Q: What does DFT (r2SCAN) give for tetragonal Ta2Pd3 (I4/mmm, tetragonal)?
A: The lattice constant a is 2.821 Å, the lattice constant c is 19.93 Å, the density is 14.26 g/cm³, the mean distance to the nearest neighbour is 2.786 Å and the shortest distance between two atoms is 2.777 Å.

Q: What does DFT (r2SCAN) give for Ca3ZnAl3Sn2 (P-62m)?
A: The lattice constant a is 7.319 Å, the lattice constant c is 4.505 Å, the density is 4.004 g/cm³, the mean distance to the nearest neighbour is 2.887 Å and the shortest distance between two atoms is 2.801 Å.

Q: What does DFT (r2SCAN) give for monoclinic tungsten diarsenide (C2/m, monoclinic)?
A: The lattice constant a is 9.076 Å, the lattice constant b is 3.349 Å, the lattice constant c is 7.711 Å, the density is 10.86 g/cm³, the mean distance to the nearest neighbour is 2.543 Å and the β of the conventional cell is 119.4 °.
When it is measured, a = 9.079, b = 3.318, c = 7.692 Å (on the paper's own axes).

Q: What does hybrid DFT (HSE06) give for AgAlSe2 (P3m1)?
A: The lattice constant a is 3.722 Å, the lattice constant c is 7.146 Å, the density is 5.670 g/cm³, the mean distance to the nearest neighbour is 2.550 Å and the shortest distance between two atoms is 2.517 Å.
When AgAlSe2 (chalcopyrite, I-42d) is measured, the density is 5.07 g/cm³ (X-ray).

Task: estimate the DFT (r2SCAN) result for tetragonal V2PdCu (P4/mmm, tetragonal).
Answer: lattice constant a 3.634 Å and lattice constant c 3.966 Å

Task: estimate the r²SCAN+D3(BJ) result for Sb substituting for Se (next to 3 Mo) in WMoS2Se2 (P3m1) (1 in 8).
Answer: lattice constant a 3.239 Å, lattice constant c 12.78 Å, mean distance from the doped site to its 3 nearest neighbours 2.766 Å and change in volume per atom 1.234 %

Q: What does DFT (r2SCAN) give for monoclinic ditungsten trinitride (Cm, monoclinic)?
A: The lattice constant a is 4.991 Å, the lattice constant b is 8.592 Å and the lattice constant c is 5.342 Å.

Task: estimate the DFT (r2SCAN) result for monoclinic PdCu4 (C2/m, monoclinic).
Answer: lattice constant a 8.152 Å, lattice constant b 3.672 Å and lattice constant c 5.764 Å

Task: estimate the DFT (r2SCAN) result for a substitutional tungsten impurity at the molybdenum site in tetragonal MoPd6Zn (P4/mmm, tetragonal) (1 in every 4 substituted).
Answer: lattice constant a 3.889 Å, lattice constant c 7.769 Å, mean distance from the doped site to its 12 nearest neighbours 2.725 Å and change in volume per atom 0.001 %

Task: estimate the DFT (r2SCAN) result for a sheet of Mo2SSeTe2.
Answer: lattice constant a 3.397 Å, lattice constant b 5.849 Å and height between the outermost atoms 3.801 Å

Task: estimate the DFT (r2SCAN) result for orthorhombic Ba2TiS3Se (Immm, orthorhombic).
Answer: lattice constant a 4.762 Å, lattice constant b 4.965 Å and lattice constant c 15.79 Å

Q: What does DFT-PBEsol give for a substitutional manganese impurity at the nickel site in tetragonal Y2PtNiC (P4/mmm, tetragonal) (1 in every 6 substituted)?
A: The lattice constant a is 4.900 Å, the lattice constant c is 3.591 Å, the mean distance from the doped site to its 2 nearest neighbours is 1.799 Å and the change in volume per atom is 0.138 %.

Task: estimate the hybrid DFT (HSE06) result for orthorhombic CsBi2F7 (Cmmm, orthorhombic).
Answer: lattice constant a 7.308 Å, lattice constant b 11.97 Å, lattice constant c 4.554 Å, density 5.703 g/cm³, mean distance to the nearest neighbour 2.399 Å and shortest distance between two atoms 2.283 Å

Task: estimate the DFT (r2SCAN) result for a substitutional carbon impurity at the nitrogen site (next to 6 In) in cubic YIn3N4 (Pm-3m, cubic) (doped with 6.25% carbon).
Answer: lattice constant a 4.742 Å, mean distance from the doped site to its 6 nearest neighbours 2.371 Å and change in volume per atom 0.608 %

Task: estimate the DFT-PBEsol result for tetragonal Nb16MoRh15 (I4/mmm, tetragonal).
Answer: lattice constant a 8.087 Å and lattice constant c 15.12 Å

Q: What does DFT (r2SCAN) give for a substitutional fluorine impurity at the nitrogen site in rhombohedral TiZrCN (R3m, rhombohedral) (1 in every 7 substituted)?
A: The lattice constant a is 3.180 Å, the lattice constant c is 15.58 Å, the mean distance from the doped site to its 6 nearest neighbours is 2.399 Å and the change in volume per atom is 1.225 %.

Q: What does DFT (r2SCAN) give for Al substituting for As in SrIr2As2 (I4/mmm) (1 in 10)?
A: The lattice constant a is 4.088 Å, the lattice constant c is 11.87 Å, the mean distance from the doped site to its 4 nearest neighbours is 2.450 Å and the change in volume per atom is -1.573 %.

Task: estimate the DFT (r2SCAN) result for Mn substituting for Cu (site 1 of 2) in LaCu6In6 (C2/m) (1 in 12).
Answer: lattice constant a 10.75 Å, lattice constant b 9.353 Å, lattice constant c 5.460 Å, mean distance from the doped site to its 10 nearest neighbours 2.829 Å and change in volume per atom 1.190 %

Q: What does DFT-PBEsol give for a substitutional zirconium impurity at the gadolinium site in cubic GdIr2 (Fd-3m, cubic) (1 in every 8 substituted)?
A: The lattice constant a is 7.493 Å, the mean distance from the doped site to its 16 nearest neighbours is 3.108 Å and the change in volume per atom is -0.788 %.

Q: What does DFT (r2SCAN) give for a substitutional aluminum impurity at the copper site in chalcopyrite CuBSe2 (1 in every 10 substituted)?
A: The lattice constant a is 5.358 Å, the lattice constant c is 9.535 Å, the mean distance from the doped site to its 4 nearest neighbours is 2.445 Å and the change in volume per atom is 1.239 %.

Task: estimate the hybrid DFT (HSE06) result for rhombohedral K2HgGeI6 (R3, rhombohedral).
Answer: lattice constant a 8.310 Å and lattice constant c 24.54 Å

Task: estimate the DFT (r2SCAN) result for a substitutional carbon impurity at the nitrogen site (next to 4 Hf, 1 Mo and 1 Ti) in orthorhombic Hf2TiMoN2 (Amm2, orthorhombic) (1 in every 8 substituted).
Answer: lattice constant a 3.172 Å, lattice constant b 7.506 Å, lattice constant c 6.956 Å, mean distance from the doped site to its 6 nearest neighbours 2.194 Å and change in volume per atom 0.613 %

Q: What does DFT-PBEsol give for a substitutional scandium impurity at the strontium site in orthorhombic SrMgH4 (Cmc2_1, orthorhombic) (1 in every 8 substituted)?
A: The lattice constant a is 3.862 Å, the lattice constant b is 13.18 Å, the lattice constant c is 5.524 Å and the change in volume per atom is -2.781 %.

Q: What does DFT (r2SCAN) give for a substitutional beryllium impurity at the silver site in tetragonal silver zinc tin sulfide (I-42m, tetragonal) (1 in every 8 substituted)?
A: The lattice constant a is 5.547 Å, the lattice constant c is 11.66 Å, the mean distance from the doped site to its 4 nearest neighbours is 2.167 Å and the change in volume per atom is -2.171 %.

Task: estimate the hybrid DFT (HSE06) result for orthorhombic Cs2SiF2Br2Cl2 (Fmmm, orthorhombic).
Answer: lattice constant a 10.29 Å, lattice constant b 10.21 Å, lattice constant c 10.79 Å, density 3.295 g/cm³, mean distance to the nearest neighbour 2.401 Å and mean distance from Cs to its 12 nearest neighbours 3.736 Å

Q: What does r²SCAN+D3(BJ) give for Sb substituting for Sn (site 1 of 2) in Zr2TiSn2Se10 (P3m1) (1 in 6)?
A: The lattice constant a is 3.763 Å, the lattice constant c is 30.83 Å, the mean distance from the doped site to its 6 nearest neighbours is 2.740 Å and the change in volume per atom is 0.168 %.

Task: estimate the DFT-PBEsol result for a substitutional lithium impurity at the palladium site (site 2 of 4) in tetragonal YMn2Pd9 (P4/mmm, tetragonal) (1 in every 18 substituted) (remark: not the ground state).
Answer: lattice constant a 3.922 Å, lattice constant c 11.73 Å, mean distance from the doped site to its 12 nearest neighbours 2.735 Å and change in volume per atom -0.413 %

Q: What does DFT (r2SCAN) give for tetragonal HfZr2CrN4 (I-4m2, tetragonal)?
A: The lattice constant a is 4.513 Å and the lattice constant c is 8.953 Å.

Q: What does DFT (r2SCAN) give for Cu substituting for Co in CoIn5 (I4/mcm) (1 in 4)?
A: The lattice constant a is 6.971 Å, the lattice constant c is 10.89 Å, the mean distance from the doped site to its 10 nearest neighbours is 2.905 Å and the change in volume per atom is 0.860 %.

Task: estimate the DFT (r2SCAN) result for a substitutional lanthanum impurity at the yttrium site (17-fold site) in monoclinic Y3Ag3Ga8 (C2/m, monoclinic) (1 in every 6 substituted).
Answer: lattice constant a 13.70 Å, lattice constant b 9.517 Å, lattice constant c 4.317 Å, mean distance from the doped site to its 17 nearest neighbours 3.298 Å and change in volume per atom 1.622 %

Task: estimate the DFT (r2SCAN) result for Cr substituting for V (next to 4 Ti and 4 V) in TiV2Ir (F-43m) (1 in 16).
Answer: lattice constant a 6.051 Å, mean distance from the doped site to its 8 nearest neighbours 2.602 Å and change in volume per atom -0.353 %

Q: What does DFT (r2SCAN) give for a substitutional niobium impurity at the tungsten site in tetragonal HfW4O12 (I4/mmm, tetragonal) (1 in every 16 substituted)?
A: The lattice constant a is 7.611 Å, the lattice constant c is 7.289 Å, the mean distance from the doped site to its 6 nearest neighbours is 1.983 Å and the change in volume per atom is 0.239 %.